sodium hafnate (Na2HfO3) (C2/m) by r2SCAN+rVV10 → net magnetic moment μ 0.00 Bohr magnetons per atom
Tl2BaTe2 (R-3m), carriers: holes by a calculation of masses (PBEsol's bands fitted to HSE06's, with spin-orbit coupling) → assured HSE06 complexity factor for holes 1, HSE06 minimum direct VB1–VB2 splitting near the VBM 0.81 eV
Rb2CuSbCl6 (Fm-3m) by r2SCAN+rVV10 → electron density-of-states effective mass 0.95 m_0, minimum directional electron effective mass 0.38 m_0, effective electron mass m_n* in the direction of largest mass 0.38 m_0, vertical energy gap from the conduction band edge to the next band up 2.21 eV, density of states effective mass of holes m_dh 1.14 m_0, m_h* along the lightest direction 0.43 m_0
ordered Sr0.5Ca0.5Tl7 (P4mm) by PBEsol, at 300 K with vibrations → vibrationally corrected PBEsol equilibrium volume at 300 K 29.09 Å^3/atom
CsPd2H (Fd-3m) by r²SCAN → ω_max(Γ) without LO-TO splitting 1048 cm^-1, frequency ω of the phonon with the highest infrared intensity 948 cm^-1, relative contribution of the strongest band to the total infrared intensity 91 %, integrated intensity of the strongest infrared band 511 km/mol per formula unit, ΣI_IR/V (all modes) 7.50 km/mol per Å³
antimony telluroiodide (SbTeI) (C2/m) by r2SCAN, of the electrons alone, at long wavelengths → linear birefringence 1.055, index of refraction 3.296
TiNb11CuSn3 (Pmm2) by r²SCAN → crystal density 8.54 g/cc, formation energy ΔE_cp relative to the most competing phases 56 meV/atom, cohesive energy E_c 5.68 eV per atom, density of states at the Fermi level 1.13 per eV per atom
Pb3TeI3Cl (P-3m1) by HSE06 → calculated smallest direct gap 1.82 eV
CaCdSi2O6 (C2/c) by r²SCAN → electron density-of-states effective mass 0.44 m_0, minimum directional electron effective mass 0.43 m_0, effective electron mass m_n* in the direction of largest mass 0.47 m_0, vertical energy gap from the conduction band edge to the next band up 2.84 eV, density of states effective mass of holes m_dh 4.26 m_0, m_h* along the lightest direction 1.90 m_0
Ga2Al4O9 (C2/c), temperature: 300, bands: hse06, carriers: holes, doping: 19 by strained cells' stresses (r2SCAN) → longitudinal elastic stiffness given to AMSET 434 GPa
NaI·2H2O (P-1) by r2SCAN+rVV10 → crystal density 2.61 g/cc, formation energy ΔE_cp relative to the most competing phases -6 meV/atom, cohesive energy E_c 3.38 eV per atom [measured: density = 2.448 g/cm³ (given as specific gravity)]
LiAgTa2O6 (R3) by at 0 K, r2SCAN+rVV10 → largest linear electro-optic coefficient at constant strain 30.90 pm/V, clamped Pockels figure of merit n³r maximised over direction 362.1 pm/V, maximum ratio of clamped n³r to the dielectric constant in the field direction 7.55 pm/V
LiCuF4 (I4/mcm) by r2SCAN, of the electrons alone → index of refraction 1.735, linear birefringence 0.133
Ba5Hf5Ge2S19 (P2_1) by HSE06 → calculated electronic band gap 2.05 eV
KNaGa2H8 (R-3m) by r2SCAN+rVV10 → V/N 12.8 Å^3/atom
SrGaGeH (P3m1) by r2SCAN+rVV10 → net magnetic moment μ 0.00 Bohr magnetons per atom
KAgTe (P4/nmm) by an optimally tuned hybrid with spin-orbit coupling → calculated electronic band gap 1.96 eV
MoAlB MAB phase (Cmcm) by r²SCAN → ρ_ph(300 K) along the best-conducting direction (r2SCAN) 12.09 μΩ·cm, ρ_max/ρ_min over crystal directions in r2SCAN 6.58, phonon contribution to the resistivity at 77 K (Ziman formula, r2SCAN meta-GGA) 1.82 μΩ·cm, phonon-limited (1/ρ)(dρ/dT) at T = 300 K from r2SCAN 0.439 % per K, Drude momentum relaxation time at T = 300 K calculated with r²SCAN 22.8 fs, r2SCAN plasma frequency 3.14 eV
Ta3H2S6 (Cmcm) by optB86b-vdW → crystal density 6.83 g/cc, formation energy ΔE_cp relative to the most competing phases -13 meV/atom, density of states at the Fermi level 0.17 per eV per atom
CaB2C6 (P6/mmm) by r2SCAN+rVV10 → V/N 11.4 Å^3/atom
two-layer pseudowollastonite (calcium metasilicate) (C2/c) by HSE06 → calculated electronic band gap 6.52 eV
LiCu3HfTe4 (P-43m) by r2SCAN+rVV10 → electron density-of-states effective mass 2.83 m_0, minimum directional electron effective mass 0.92 m_0, effective electron mass m_n* in the direction of largest mass 0.92 m_0, vertical energy gap from the conduction band edge to the next band up 0.65 eV, density of states effective mass of holes m_dh 1.44 m_0, m_h* along the lightest direction 0.67 m_0
Cu3Ga4Ge (I4/mcm) by r²SCAN → crystal density 7.40 g/cc, formation energy ΔE_cp relative to the most competing phases 241 meV/atom, cohesive energy E_c 3.22 eV per atom, density of states at the Fermi level 0.34 per eV per atom
rubidium auride (RbAu) (P6_3/mmc) by r2SCAN+rVV10 → V/N 35.8 Å^3/atom [measured: RbAu (Pm-3m): volume = 34.64 Å³/atom (diffraction)]